Calculated properties

* KCaP (P4/nmm): MACE-MPA-0 (machine-learned potential) atomic volume 31 Å^3/atom
* MgZn₂Te₃ (I-4m2): DFT-HSE06 atomic volume 31 Å^3/atom
* YAl₂InN₄ (P2/m): PET-OMat-S+D3(BJ) (machine-learned potential) atomic volume 11 Å^3/atom
* CGe₃ (Pmmn): GFN1-xTB (tight binding) atomic volume 18 Å^3/atom
* LaYbH₂O₄ (Pm): TPSS atomic volume 12 Å^3/atom
* Au (C2/m): DFT-r2SCAN atomic volume 18 Å^3/atom; vs experiment: Au (Fm-3m): volume = 16.96 Å³/atom (diffraction)
* VRu₃ (Pm-3m): DFT-PBEsol atomic volume 13 Å^3/atom
* CaGa2Al (Pnma): SevenNet-0 (machine-learned potential) atomic volume 22 Å^3/atom
* TaMo2B2 (P4/mbm): DFT-PBEsol atomic volume 12 Å^3/atom
* TiPt₇ (I4/mmm): DFT-r2SCAN atomic volume 15 Å^3/atom
* ordered MnGaAl₀.₂₅In₀.₇₅ (Imm2): DFT-PBEsol (remark: not the ground state) atomic volume 17 Å^3/atom
* Hf2In5 (P4/mbm): DFT-PBEsol atomic volume 23 Å^3/atom